Simulation summary

crystal  symmetry  system  method  remark  result  observed
orthorhombic Li₂H₆SO₃  Amm2, orthorhombic  -  r²SCAN+D3(BJ)  doubtful  hole effective mass (harmonic mean over directions) 1.258 m₀  -
hexagonal BaZnGe  P6₃/mmc, hexagonal  +2.4% biaxial strain in the (0001) plane  HSE06  -  lowest optical phonon frequency at Γ (imaginary shown as negative) 64.28 cm⁻¹  -
tetragonal LaScPd₂  P4/mmm, tetragonal  -  MACE-MPA-0 (machine-learned potential)  -  lowest optical phonon frequency at Γ (imaginary shown as negative) 56.61 cm⁻¹  -
monoclinic PbMgCd₂Zn₂Se₆  Cm, monoclinic  -  PET-OMat-S (machine-learned potential)  -  average volume per atom 27.8 A^3/atom  -
tetragonal CuAl₇  P4/mmm, tetragonal  -  PBEsol  -  lowest optical phonon frequency at Γ (imaginary shown as negative) 84.91 cm⁻¹  -
tetragonal W₂RuIr  I4/mmm, tetragonal  -  LDA  -  ΔE_f -0.14 eV per atom  -
VCuAu2  I-4m2  -  vdW-DF-cx  not the ground state; doubtful: it includes the strain energy of another functional's geometry  ΔE_f 0.10 eV per atom  -
RuCo2NiSi8  P4/mmm  +3% biaxial strain in the (001) plane, other dimensions held  PBEsol  -  resistivity ρ at 300 K 57.4 micro-ohm cm  -
orthorhombic MgHgO₂  Pmmn, orthorhombic  -  PBEsol  -  ΔE_f -1.43 eV per atom  -
monoclinic ZrTa₅Al₃C₃  Cm, monoclinic  -  PET-MAD-S 1.6 (machine-learned potential)  -  ΔE_f -0.61 eV per atom  -
tetragonal La₂FeAlO₆  I4/m, tetragonal  -  r2SCAN  not the ground state; doubtful: two programs disagree under PBEsol  magnetic moment per atom 0.50 μB per atom  -
tetragonal MgHgSiGeP₄  I4̄, tetragonal  -  HSE06  -  average volume per atom 21.5 A^3/atom  -
tetragonal Mo₂H  I4₁/amd, tetragonal  on the lattice of V2H  r2SCAN  -  basal-plane resistivity due to electron-phonon scattering at room temperature 41.66 micro-ohm cm; 300 K lattice-scattering resistivity along c 42.81 micro-ohm cm; electron-phonon coupling strength λ 1.435; electron mean free path at room temperature 1.891 nm  -
cooperite (platinous sulfide)  -  -4.5% biaxial strain in the (100) plane  PBEsol  -  average volume per atom 17.4 A^3/atom  unstrained PtS (P42/mmc): volume = 18.36 Å³/atom (diffraction)
MgHgZn2Te2Se2  C2  -  PBEsol  -  hole effective mass (harmonic mean over directions) 0.208 m₀; G_H 18.43 GPa; Hill Young's modulus E_H 49.16 GPa; frequency of the highest optical mode at Γ in the computed cell 295.0 cm⁻¹; ΔE_mix vs. I4̄2m MgHgZn₂Se₄ and I4̄2m MgHgZn₂Te₄ 7.921 meV per atom; Hill-averaged Poisson ratio 0.334  -
tetragonal Ti₃TaIn₂  P4/mmm, tetragonal  at 7.5 GPa  MACE-MPA-0 (machine-learned potential)  -  average volume per atom 17.8 A^3/atom  -
rhombohedral H₃OBr  R3m, rhombohedral  -  r²SCAN+D3(BJ)  without LO-TO splitting  highest phonon wavenumber at q = 0 (without LO–TO splitting) 2975 cm⁻¹  -
CaAu2O4  I41/a  -  r2SCAN  without LO-TO splitting  highest phonon wavenumber at q = 0 (without LO–TO splitting) 625 cm⁻¹  -
monoclinic Sr₂PdSn₃  Cm, monoclinic  -  HSE06  -  bulk elastic modulus 51 GPa  -
C15 NaPt2  Fd-3m  -  PBEsol  -  resistivity ρ at 300 K 11.7 micro-ohm cm  -
tetragonal Mg₂TiAl  P4/mmm, tetragonal  -  MACE-MPA-0 (machine-learned potential)  -  G_H 45.97 GPa; Hill Young's modulus E_H 111.7 GPa; elastic stiffness c11 93.84 GPa; elastic stiffness c12 57.56 GPa; elastic stiffness c13 42.91 GPa; elastic stiffness c33 112.2 GPa  -
tetragonal germanium(IV) selenide  I4̄2d, tetragonal  -  r²SCAN+D3(BJ)-ATM  -  relative permittivity ε_r (electronic contribution, averaged over directions) 6.522; long-wavelength index of refraction (isotropic average) 2.554; signed birefringence (n_ε − n_ω) 0.066  GeSe2 (phase not stated): refractive index = 3.32 (at 589 nm, greatest principal value)
KRbI2BrCl  P1  -  r2SCAN  -  computed energy gap 2.19 eV  -
rhombohedral La₂IrTe  R3̄m, rhombohedral  -  HSE06  -  mean density of states in a window of roughly ±0.2 eV centred on E_F 0.566 states/eV per atom; Fermi-surface average of v_F 4.898 10⁵ m/s  -
rhombohedral Cs₃AuSeS  R3c, rhombohedral  -  r²SCAN+D3(BJ)  -  ΔE_f -1.15 eV per atom  -
Sc3SeTe2  Immm  -  AM05  -  computed energy gap 0.00 eV  -
hexagonal InLuZn  P6̄2m, hexagonal  on the lattice of MgLuZn  HISS  doubtful: it relaxed to a cell whose proportions differ from the given one's by over 8%  computed energy gap 0.00 eV  -
rhombohedral Ti₂PdN  R3m, rhombohedral  -  r²SCAN+rVV10  -  ΔE_f -1.29 eV per atom  -
trigonal BaSr  P3̄m1, trigonal  -  r2SCAN  -  mean density of states in a window of roughly ±0.2 eV centred on E_F 1.535 states/eV per atom; Fermi-surface average of v_F 2.137 10⁵ m/s; polarization-averaged intraband plasma energy 2.012 eV; basal-plane Drude plasma energy ħω_p 2.100 eV; ħω_p,c 1.823 eV; product of resistivity and electron mean free path, averaged over directions 33.04 10⁻¹⁶ Ω m²  -
rhombohedral CdInPSe  R3m, rhombohedral  -  PBEsol  -  hole effective mass (harmonic mean over directions) 0.111 m₀; G_H 23.24 GPa; Hill Young's modulus E_H 61.62 GPa; elastic stiffness c11 95.24 GPa; elastic stiffness c12 41.95 GPa  -
trigonal In₂AgSn₂  P3m1, trigonal  -  HSE06  -  mean density of states in a window of roughly ±0.2 eV centred on E_F 0.429 states/eV per atom  -
trigonal HfZr₄S₃Se₇  P3m1, trigonal  +1% uniaxial strain along [11-20]  rVV10  -  lowest optical phonon frequency at Γ (imaginary shown as negative) 13.40 cm⁻¹  -